Simulation summary

Formula & Symmetry & Case & Theory & Remark & Calculated smallest direct gap [eV] & expt. \\
\hline
SnPb$_2$S$_2$Se & Cm, #8 & (010)-oriented surface, 6.4 Å thick film & DFT (PBE) & - & 0.871 & - \\
wurtzite zinc sulphide & P6$_3$mc, #186 & (11$\bar{2}$0)-oriented surface, 11.3 Å thick film & DFT-LDA & - & 2.425 & bulk ZnS (2H, P63mc): band gap = 3.91 eV (2 K, gap at Gamma) \\
monoclinic indium monoselenide & - & 2D slab, 4 ML & PBE+D3(BJ) & - & 1.298 & bulk InSe (hexagonal layered): smallest direct gap = 1.4 eV \\
BiSbTe$_3$ & Cm, #8 & - & PBE+D3(BJ) & doubtful: the gap is so narrow that the bands may be crossed or inverted & 0.084 & - \\
GaCsS$_2$-mC16 & - & (001)-oriented surface, 11.0 Å thick film & DFT (PBE) & - & 2.646 & - \\
AlGaInAs$_3$ & Imm2, #44 & - & HSE06@PBE & - & 1.194 & - \\
AlBN$_2$ & P3m1, #156 & (11$\bar{2}$0)-oriented surface, 5.7 Å thick film & HSE06 hybrid DFT & - & 3.501 & - \\
Bi2O2Se & I4/mmm & (101) surface, 11.1 Å film & DFT (PBEsol) & - & 1.444 & - \\
Ag$_2$BaS$_2$ & P$\bar{3}$m1, #164 & - & PBE+D3 & - & 1.109 & - \\
rutile GeO2 & P42/mnm & (100) surface, 6.7 Å film & HSE06 hybrid DFT & - & 3.935 & bulk GeO2 (rutile, P42/mnm): band gap = 4.68 eV (10 K, optical absorption) \\
ordered Mg$_{0.5}$Zn$_{0.5}$O & R$\bar{3}$m, #166 & (11$\bar{2}$0)-oriented surface, 9.0 Å thick film & PBE0@PBE & - & 3.601 & Mg0.5Zn0.5O (alloy, P63mc): band gap = 4.5 eV (film) \\
GeSiO4 & C2221 & (110) surface, 15.2 Å film & HSE06@PBE & - & 5.872 & - \\
Sc$_2$Ge$_2$S$_5$ & P$\bar{3}$m1, #164 & 2D slab, layer number N = 1 & DFT-LDA & - & 0.987 & - \\
SnHfS$_4$ & Imma, #74 & (110)-oriented surface, 5.1 Å thick film & DFT (PBEsol) & - & 1.188 & - \\
B$_2$NP & P3m1, #156 & (11$\bar{2}$0)-oriented surface, 7.2 Å thick film & r2SCAN meta-GGA & - & 1.458 & - \\
rocksalt barium sulphide & Fm$\bar{3}$m, #225 & (110)-oriented surface, 9.1 Å thick film & BLYP+D3(BJ) & - & 2.443 & bulk BaS (NaCl type, Fm-3m): smallest direct gap = 3.94 eV (single crystal, 2 K, direct gap at X point) \\